First-principles data

## BaSr2Mg6N6 [P-31m]
PET-OMat-S+D3(BJ) (machine-learned potential) results
average lattice thermal conductivity at 300 K: 5.990 W m-1 K-1
lattice thermal conductivity κ⊥ (normal to c) at 300 K: 6.800 W m-1 K-1
c-axis κ_lat at 300 K: 4.368 W m-1 K-1
isotopically pure lattice thermal conductivity κ_pure at 300 K, averaged over x, y and z: 6.064 W m-1 K-1

## BaZnOPo [P6_3mc]
r2SCAN+rVV10 results
mh* (harmonic average over directions): 0.247 m0

## VFeSb [P6_3/mmc], -3% [1-100] uniaxial strain
MS-PBEl results
remark: doubtful
net magnetization: 0.51 Bohr magnetons per atom

## NiPd5GeSi2 [Amm2]
MACE-MPA-0 (machine-learned potential) results
bulk modulus B0: 158 GPa

## Na3VH6 [R-3], constrained to the Na3CrH6 lattice
r2SCAN meta-GGA results
remark: doubtful: the run may have ended in a false, metastable or unconverged electronic or spin state
lowest optical phonon frequency at Γ (imaginary shown as negative): -1510 cm^-1

## CsRb5Au2Br4 [C2/m]
MACE-MPA-0 (machine-learned potential) results
ΔHf: -1.36 eV atom⁻¹

## BiInSb2S6 [Cm], at 8 GPa
r2SCAN+D3(BJ) results
unit cell dimension a: 17.14 angstrom
b lattice parameter: 3.780 angstrom
c-axis length: 6.606 angstrom
ρ_calc: 5.940 g/cc
⟨dNN⟩: 2.583 angstrom
distance from sulfur to the closest atom in its first coordination shell: 2.497 angstrom

## CaSb2S4 [R-3m]
SevenNet-l3i5+D3(BJ) (machine-learned potential) results
ΔHf: -0.88 eV atom⁻¹

## CdHg2Zn2S5 [R3m]
GGA-PBEsol results
ΔHf: -0.51 eV atom⁻¹

## 2H-tungsten diselenide, +3% [11-20] uniaxial strain
rev-vdW-DF2 results
remark: without LO-TO splitting
maximum zone-center phonon frequency (no LO-TO splitting): 297 cm^-1
lab value: unstrained WSe2 (P63/mmc): highest zone-centre phonon 310 cm⁻¹ (resonant Raman scattering)

## Ag2TeI6 [P-31m]
r2SCAN+D3(BJ) results
ΔHf: -0.44 eV atom⁻¹

## Mg3Zn3S2Te3Se [Cm]
GAM results
cell volume per atom: 28.0 Å3/atom

## niobium oxytriiodide [C2/m]
r2SCAN+D3(BJ) results
unit cell dimension a: 14.73 angstrom
b lattice parameter: 3.862 angstrom
c-axis length: 12.72 angstrom
ρ_calc: 5.187 g/cc
⟨dNN⟩: 2.423 angstrom
angle β between the conventional lattice vectors a and c: 120.0 deg

## TaTi3Mo4 [Pmmm]
PET-OMat-S (machine-learned potential) results
Hill shear modulus: 14.96 GPa
VRH-averaged elastic modulus E: 43.65 GPa
νH: 0.459
aggregate compressional wave velocity VP: 4.661 km/s
aggregate shear-wave velocity VS: 1.279 km/s
elastic Debye temperature θD: 172.1 K

## HgZnSTe [I212121], +0.75% uniaxial strain along [001]
Stillinger-Weber (force field) results
strain energy Es: 0.228 meV atom⁻¹
stress along the uniaxial loading direction (positive for tension): 0.365 GPa

## MgHgTe2 [P-4m2], (001) in-plane biaxial strain of +0.5%
vdW-DF3-opt1 results
strain energy Es: 0.183 meV atom⁻¹
average in-plane normal stress (+ tensile, − compressive): 0.172 GPa

## IrTeBr [P3m1]
r2SCAN+rVV10 results
cell volume per atom: 25.7 Å3/atom

## calcium tungstate [I4_1/a], -1% [001] uniaxial strain
MACE-MPA-0 (machine-learned potential) results
strain energy Es: 0.366 meV atom⁻¹
stress along the uniaxial loading direction (positive for tension): -0.853 GPa

## Cs4Na2Li2Te3Se [Fmm2]
optB88-vdW results
mh* (harmonic average over directions): 0.880 m0

## Li2Ga2S3Se [C2], +2.25% shear strain between [001] and [010]
GGA-PBEsol results
remark: without LO-TO splitting
maximum zone-center phonon frequency (no LO-TO splitting): 379 cm^-1

## ScCd2 [P6/mmm], constrained to the YCd2 lattice
r2SCAN meta-GGA results
computed energy band gap: 0.00 eV

## GaBNP [Pmc2_1], -2.4% [100] uniaxial strain
HSEsol results
computed lowest direct bandgap: 1.378 eV

## NaAlSe2 [C2]
GGA-PBEsol results
remark: without LO-TO splitting
maximum zone-center phonon frequency (no LO-TO splitting): 436 cm^-1

## Te2SeSO8 [Cm]
GGA-PBEsol results
maximum zone-centre phonon frequency ω_max of the modelled cell: 943.9 cm^-1